crystal	symmetry	functional	remark	elastic Debye temperature [K]	experiment
AgAu2In	P4/mmm	GGA-PBEsol	-	150.2	-
Mo4C3	Cmmm	GGA-PBEsol	-	689.6	-
ScBiO4	Cmmm	GGA-PBEsol	-	462.8	-
K2AuBi	Cmcm	GGA-PBEsol	-	116.5	-
tellurium(IV) oxide	P212121	r²SCAN	-	298.8	TeO2 (P43212): Debye temperature = 235 K (single crystal, from elastic constants, resonant ultrasound elastic constants to 10 K)
ScTlSnBr6	P312	GGA-PBEsol	-	106.4	-
RbLuTe2	R-3m	GGA-PBEsol	-	177.4	-
AcLaTl2Se4	P2/m	GGA-PBEsol	-	175.1	-
Mo3W5	C2	GGA-PBEsol	-	393.6	-
BAl3N2As2	Cm	GGA-PBEsol	-	546.3	-
MgSnCl6	R-3	r²SCAN	-	295.6	-
MoPt2Zn	P4/mmm	HSE	-	364.8	-
Al2B3N5	Imm2	PET-OMAD-S (machine-learned potential)	-	1250	-
TaPt	P4/mmm	BEEF-vdW	-	317.4	-
Mg5CdTe3Se3	Pmm2	GGA-PBEsol	-	301.3	-
SrNiCu2	R-3m	GGA-PBEsol	-	285.4	-
Al2C3	C2/m	GGA-PBEsol	doubtful: it relaxed to a cell whose proportions differ from the given one's by over 8%	916.6	-
NaAsTe2	R-3m	vdW-DF-cx	-	202.9	-
BaCaZnMg	F-43m	GGA-PBEsol	-	197.0	-
WRu2Si	P4/mmm	r²SCAN	-	487.6	-
Pb2CdS2Se	P-3m1	GGA-PBEsol	-	207.8	-
Ge3N2O3	Cmcm	Hartree-Fock+SOC	doubtful: it relaxed to a cell whose proportions differ from the given one's by over 8%	693.0	-
W2Nb2Si3Ge	Pm	GGA-PBEsol	-	326.9	-
VCuAl2	P4/mmm	HSE	-	584.5	-
CaHfSb2	R3m	AM05	-	217.3	-
MgCuP	P63mc	LDA	-	432.8	-
Ta2AuMg	P4/mmm	HSEsol	-	266.5	-
Ti2Rh2BiAs	P-4m2	optB86b-vdW	-	295.1	-
Ga2Al2As3Sb	C2	PET-OMAD-S+D3(BJ) (machine-learned potential)	-	316.9	-
YSc3Al4Sn4	Cm	GGA-PBEsol	-	302.2	-
Sn2Ge7Si	Cm	MACE-MPA-0 (machine-learned potential)	-	274.5	-
Mg2Y	P6/mmm	HSE	-	337.4	-